Computed values

Experimentally, SnS2 (P-3m1) has a smallest direct gap of 2.88 eV (optical measurement). When 2H-tin disulfide is calculated with HSEsol, the calculated direct gap E_g,dir is 2.605 eV. When Na4CuPdF8 (P-1) (+2.4% biaxial strain parallel to (001)) is calculated with MACE-MPA-0+D3(BJ) (machine-learned potential), the energy difference ΔE with respect to the unstrained lattice is 3.087 meV atom⁻¹ and the average in-plane stress (tensile positive) is 1.511 GPa.